Simulation summary

compound	symmetry	system	functional	remark	average volume per atom [A^3/atom]	observed
CdCr3Ni8O16	P-4m2	-	PBE+U	-	11	-
α-cristobalite-like carbon dioxide	P4_12_12, #92	-1.2% biaxial strain parallel to (001)	PET-OMat-S (machine-learned potential)	-	8	unstrained CO2 (Pa-3): volume = 14.82 Å³/atom (150 K, diffraction)
NiAg	R-3m, #166	-	DFT-PBE	-	14	-
vanadium nitride	P6_3/mmc, #194	at a pressure of 9 GPa	DFT-PBEsol	-	8	VN (Fm-3m) at ambient pressure: volume = 8.79 Å³/atom (diffraction)
Sr2ZrSnO6	P4/mmm	-	optB88-vdW+U	-	14	-
Ti3Zn	Pm-3m, #221	-	DFT-r2SCAN	-	16	-
bridgmanite (magnesium metasilicate)	Pnma, #62	-	DFT (LDA)	-	8	volume = 8.14 Å³/atom (298 K, diffraction)
Co2InBi	P21	at 4 GPa	DFT-PBE	-	16	-
Pb3HfTi2O9	Cmmm, #65	-	DFT-PBEsol	-	13	-
Sn2S3Te	C2, #5	-	DFT-PBEsol	-	30	-
InI	Cmcm	-	MACE-MPA-0 (machine-learned potential)	-	40	volume = 37.35 Å³/atom (diffraction)
NaLaFeTaO6	F-43m, #216	at a pressure of 9 GPa	DFT-PBEsol	doubtful	11	-
SrZrO2	R3m, #160	-	DFT-PBEsol	-	19	-
iridium	-	at a pressure of 5 GPa	GFN1-xTB (tight binding)	-	15	Ir (Fm-3m) at ambient pressure: volume = 14.15 Å³/atom (diffraction)
MgSr2TeO6	P4/mmm, #123	at a pressure of 6 GPa	DFT-PBEsol	-	12	-
Ni7Pt	Fm-3m	-	DFT-PBE	-	12	-
RbZn4As3	P4/mmm, #123	+0.8% strain applied along the [110] axis	DFT-PBEsol	-	22	unstrained RbZn4As3 (P4/mmm): volume = 22.52 Å³/atom (200 K, diffraction)
BaAu4Bi2	R-3m, #166	-	PET-MAD-S 1.6 (machine-learned potential)	-	26	-
Al5BN6	P3m1	-	DFT-r2SCAN	-	10	-
vanadium-gallium	Cmmm, #65	-	DFT-PBE	-	14	-
Fe6Co5Ni	Cmmm, #65	-1% biaxial strain parallel to (100)	PET-OMat-S (machine-learned potential)	-	11	-
orthorhombic gadolinium scandate	-	-0.5% biaxial strain parallel to (001)	rigid-ion Morse (force field)	-	13	unstrained GdScO3 (Pnma): volume = 12.47 Å³/atom (diffraction)
Si7C6Ge	R3m, #160	at a pressure of 6 GPa	GFN1-xTB (tight binding)	-	12	-
Fe7Co	Cmmm, #65	-	PET-OMat-S (machine-learned potential)	-	11	-